Computed values

Within r2SCAN+rVV10, phosphorus substituting for nitrogen (P_N) (site 4 of 5) in Al2B5N5As2 (R3m, No. 160) (P doping level: 20%) is found to have an a of 2.904 Å, a c-axis length of 60.42 Å, an avg. dopant–NN distance (4 neighbors) of 1.860 Å and a per-atom volume change ΔV/V0 of 10.64 %. Within optPBE-vdW, a neutral W vacancy (16-fold site) in V9W4 (R-3m) (52-atom cell, V-rich) (remark: doubtful: it includes the strain energy of another functional's geometry) is found to have a formation energy of 5.2 eV. Hf2PdNi3Al2 (11-20) (P3m1, No. 156) (film 10.2 angstroms in thickness) was studied in DFT (r2SCAN), where its calculated Eg equals 0.0 eV. Within DFT (r2SCAN), neutral antisite zinc on the platinum sublattice (Zn_Pt) (site 1 of 3) in Pt5Zn3 (Cmmm, No. 65) (supercell size: 32 atoms) is found to have an average nearest-neighbor outward relaxation at the defect site of -0.014 Å and a maximum atomic displacement in the host lattice of 0.092 Å. Phosphorus substituting for sulfur (P_S) in hafnium disulfide (I4_1/amd, No. 141) (on 1 of 16 sublattice sites) was studied in DFT (r2SCAN), where its calculated widest band gap in the vicinity of the Fermi level equals 0.384 eV and its calculated highest occupied to lowest unoccupied eigenvalue gap equals 0.000 eV. As measured, undoped HfS2 (CdI2-type layered hexagonal, P-3m1) has a band gap of 2.01 eV (single crystal, 300 K, optical absorption). Hf3Cu (110) (P4/mmm, No. 123) (film 11.0 angstroms in thickness) was studied in rVV10 (remark: doubtful: it includes the strain energy of another functional's geometry), where its surface energy σ equals 2.0 J/m^2. MoPt3Pd3 (P6_3/m, No. 176) was studied in EAM (force field), where its bulk modulus B equals 219 GPa. Within hybrid DFT (HSE06), ordered AlP0.5Sb0.5 (110) (I-42d, No. 122) (film 4.1 angstroms in thickness) is found to have a calculated lowest direct bandgap of 2.570 eV. Within LDA+SOC, neutral antisite gold on the copper sublattice (Au_Cu) (4-fold site) in Ba2AuCu3As4 (P-4m2, No. 115) (pure-element reservoirs, 40-atom supercell) (remark: doubtful: it includes the strain energy of another functional's geometry) is found to have a formation energy of -0.3 eV. A neutral Ge-on-Fe antisite in Mn2FeGe3 (Cmmm) (36-atom cell) was studied in DFT (r2SCAN), where its average nearest-neighbor outward relaxation at the defect site equals 0.073 Å and its maximum atomic displacement in the host lattice equals 0.166 Å. Within DFT-PBEsol, the (110) surface of MgIr4 (I4/m) (12.9 Å film) is found to have a surface energy σ of 3.4 J/m^2. A neutral zirconium vacancy defect (v_Zr) in ZrTi2N3 (P-3m1, No. 164) (supercell size: 48 atoms) was studied in SOGGA11, where its DOS within ~0.4 eV of EF equals 0.371 states/eV per atom.